DFT results

| Formula | Space group | System | Method | Remark | Result | experimental value |
|---|---|---|---|---|---|---|
| Mg2OS | Pmmn, #59 | under 6 GPa | ωB97X | - | computed minimum vertical band gap 9.415 eV | - |
| Nb2RuN | P-6m2, #187 | - | PET-OMat-S (machine-learned potential) | - | E_form -0.45 eV per atom | - |
| CsAgC2 | P4/mmm, #123 | - | optB88-vdW | - | bulk elastic modulus 26 GPa | - |
| In4AlP4As | Imm2, #44 | - | DFT (LDA) | - | average electron effective mass 0.05 mₑ | - |
| cubic Mn2RuSn | F-43m, #216 | under biaxial strain of -0.5% in the (111) plane | DFT (PBEsol) | doubtful | cell volume per atom 13.9 Å³/atom | - |
| boron monoselenide | R-3m, #166 | - | r2SCAN+rVV10 | - | E_form -0.22 eV per atom | - |
| Mg2SnSiN4 | I-42m | -4.5% uniaxial strain along [100], other dimensions held | DFT (r2SCAN) | - | elastic strain energy 17.61 meV atom⁻¹; uniaxial stress σ (positive in tension) -10.46 GPa | - |
| MgNi2B2 | I4/mmm, #139 | - | RPA@r2SCAN | - | E_form -0.20 eV per atom | - |
| InB3N3As | P3m1, #156 | - | PET-OMAD-S (machine-learned potential) | - | E_form -0.07 eV per atom | - |
| zirconium germanate | I41md, #109 | - | MACE-MPA-0 (machine-learned potential) | - | cell volume per atom 11.6 Å³/atom | ZrGeO4 (I41/a): volume = 10.41 Å³/atom (diffraction) |
| MoTi5C4Si2 | P3m1, #156 | - | SevenNet-l3i5 (machine-learned potential) | - | modulus of rigidity (Hill average) 101.5 GPa; modulus of elasticity (Hill average) 261.3 GPa; single-crystal elastic constant C11 331.5 GPa; single-crystal elastic constant C12 133.9 GPa; single-crystal elastic constant C13 146.5 GPa; single-crystal elastic constant C33 319.9 GPa | - |
| K4Cu4Se3S | Imm2, #44 | - | PET-MAD-S 1.6 (machine-learned potential) | - | modulus of rigidity (Hill average) 25.23 GPa; modulus of elasticity (Hill average) 62.24 GPa; highest Γ-point phonon frequency of the simulation cell 278.6 cm-1; ΔE_mix vs. P63/mmc KCuSe and P63/mmc KCuS 5.169 meV atom⁻¹; Poisson's ratio (Hill) 0.234; polycrystalline longitudinal sound velocity 4.269 km s⁻¹ | - |
| calcite-type magnesium carbonate | - | under 15 GPa | DFT (PBEsol) | - | single-crystal elastic constant C33 219.4 GPa; single-crystal elastic constant C44 82.32 GPa; Poisson's ratio (Hill) 0.292; polycrystalline longitudinal sound velocity 9.429 km s⁻¹; isotropic aggregate VS 5.110 km s⁻¹; θD^el 836.9 K | MgCO3 (R-3c) at ambient pressure: C33 = 153.7 GPa (Brillouin spectroscopy), C44 = 59.7 GPa (Brillouin spectroscopy), Poisson's ratio = 0.25, Debye temperature = 746.8 K (single crystal, 298 K, from elastic constants, Hill average from single-crystal elastic constants, ultrasonic pulse); MgCO3 (calcite type, R-3c) at ambient pressure: transverse speed of sound = 4.751 km/s (298 K, Hill average of single-crystal stiffnesses, ultrasonic pulse); MgCO3 (magnesite, R-3c) at ambient pressure: longitudinal speed of sound = 8.2 km/s |
| chalcopyrite-type zinc tin antimonide | - | - | hybrid DFT (HSE06) | - | computed minimum vertical band gap 0.481 eV | band gap = 0.4 eV (chalcopyrite) |
| K2Na2HfTe4 | C222 | - | evGW0@r2SCAN | - | computed minimum vertical band gap 3.797 eV | - |
| rock-salt aluminum antimonide | Fm-3m, #225 | - | DFT (LDA) | - | computed electronic band gap 0.00 eV | AlSb (F-43m): band gap = 1.6 eV (300 K) |
| V2MoO8 | Cmm2, #35 | - | HSE12 | - | computed electronic band gap 2.64 eV | - |
| AgGaTeS | I212121, #24 | - | B1WC | doubtful: it includes the strain energy of another functional's geometry | ΔE_mix vs. I-42d AgGaS2 and I-42d AgGaTe2 38.93 meV atom⁻¹ | - |
| CdZn2SeTe2 | P2, #3 | - | hybrid DFT (HSE06) | - | E_form -0.52 eV per atom | - |
| HgSc4As4Se | R3m, #160 | - | DFT (r2SCAN) | - | cell volume per atom 28.5 Å³/atom | - |
| strontium zinc oxysulfide | P63mc, #186 | constrained to the BaZnOS lattice | DFT (LDA) | - | computed electronic band gap 1.89 eV | - |
| Sc2S2Se | Immm | +2% uniaxial strain along [001] | PET-MAD-S 1.6 (machine-learned potential) | - | cell volume per atom 23.2 Å³/atom | - |
| Ca3InAsO3 | P63/mmc, #194 | - | DFT (r2SCAN) | - | cell volume per atom 22.6 Å³/atom | - |
| anatase TiO2 | I41/amd | +0.5% uniaxial strain along [110] | DFT (PBEsol) | - | elastic strain energy 0.142 meV atom⁻¹; uniaxial stress σ (positive in tension) 0.848 GPa | - |
| BeSnAs2 | I-42d, #122 | constrained to the BeSnP2 lattice | r2SCAN+rVV10 | - | computed minimum vertical band gap 0.905 eV | - |
| CaZn2PBr3 | Pm | - | DFT (r2SCAN) | - | cell parameter a 6.392 Å; unit-cell edge length b 4.173 Å; c lattice constant 7.305 Å; theoretical density 3.763 g/cm³; avg. NN distance rNN 2.480 Å; lattice angle β of the conventional cell 90.06 degrees | - |
| Ir2Co5NiGe4 | Fmm2, #42 | - | DFT (PBEsol) | - | theoretical density 11.36 g/cm³; avg. NN distance rNN 2.347 Å; cell parameter a 7.009 Å; unit-cell edge length b 7.126 Å; c lattice constant 12.04 Å; ⟨dNN⟩ (Ir site, 9-fold coordination) 2.620 Å | - |
| Ti3B2 | P4/mbm, #127 | - | DFT (r2SCAN) | - | E_form -0.63 eV per atom | - |
| ZnCdAt4 | I-4, #82 | superlattice with 1/1 periodicity | DFT (r2SCAN) | - | reciprocal of the direction-averaged inverse hole effective mass 0.541 mₑ; highest Γ-point phonon frequency of the simulation cell 156.3 cm-1 | - |
| Ti4WZn3 | P4/mmm, #123 | - | DFT (LDA) | doubtful: it includes the strain energy of another functional's geometry | E_form -0.18 eV per atom | - |
| cubic double perovskite Ba2ScTaO6 | - | - | DD-r2SCANH | - | computed electronic band gap 5.35 eV | band gap = 4.66 eV (powder, diffuse reflectance) |
| tetragonal PTO | - | - | LMBJ | - | computed minimum vertical band gap 3.699 eV | - |